Within HSE06, MgCoAl4O8 (F-43m) is found to have an atomic volume of 9.4 Å³/atom.

Within HSE06, ordered CaI1.5Br0.5 (#164) (remark: doubtful: two programs disagree under PBEsol) is found to have an electron effective mass of 0.30 m_e.

Within MACE-MPA-0 (machine-learned potential), C6H28N6S6Si2 (#2) is found to have a frequency of the lowest Γ-point optical mode (negative values denote imaginary frequencies) of 36.05 cm-1.

1T-TiSe2 (P-3m1) (at 0.5 GPa) was studied in r2SCAN+D3(BJ), where its bulk modulus B equals 42 GPa.

cubic barium metatitanate was studied in GW (G₀W₀@PBEsol), where its calculated minimum direct band gap equals 3.261 eV. When it is measured, the band gap is 3.41 eV (thermal gap from high-temperature equilibrium conductivity (above 600 C), conductivity minimum vs PO2).

CB4Cl6O (#160) was studied in HSE06+D3, where its calculated VBM–CBM gap equals 5.41 eV.

ordered MgSe0.8Te0.2 (#139) was studied in MACE-MPA-0 (machine-learned potential), where its isotropic shear modulus μ (Hill approximation) equals 37.11 GPa, its VRH-averaged elastic modulus E equals 91.51 GPa, its C11 equals 107.3 GPa, its C12 equals 31.42 GPa, its C13 equals 32.83 GPa and its C33 equals 105.5 GPa.

Within PBEsol, HfMnAu6 intermetallic (#12) (+1.2% strain applied along the [010] axis) is found to have a magnetic moment per atom of 0.53 Bohr magnetons per atom.

NiAu2 intermetallic (#12) (at 16 GPa) was studied in PBEsol, where its longest Ni–neighbour distance in the first coordination sphere equals 2.771 Å and its dilatation ΔV/V equals -6.882 %.

Within PBEsol, MnCo2Ni intermetallic (#123) is found to have a bulk modulus B of 241 GPa.

Within PET-OMat-S (machine-learned potential), the cobalt nickel silver antimonide Co3Ni2AgSb6 (#148) is found to have a bulk modulus B of 100 GPa.

Within SevenNet-l3i5 (machine-learned potential), FePtF6 (R-3) is found to have an atomic volume of 13.5 Å³/atom.

Within PET-MAD-S 1.6 (machine-learned potential), Ga6AlSb3As4 (#44) is found to have a θ_D^el of 297.5 K.

Rh2Pd2SbAs (P4mm) (-1% uniaxial strain along [110]) was studied in MACE-MPA-0 (machine-learned potential), where its atomic volume equals 16.9 Å³/atom.

Within vdW-DF-cx, the tungsten titanium molybdenum sulfide W2TiMoS8 (#156) (remark: doubtful: it includes the strain energy of another functional's geometry) is found to have a ΔH_f of -1.16 eV per atom.

rock-salt YSe (Fm-3m) (-0.8% uniaxial strain along [001]) was studied in PBEsol, where its atomic volume equals 22.8 Å³/atom. Experimentally, unstrained YSe (Fm-3m) has a volume of 23.76 Å³/atom (diffraction).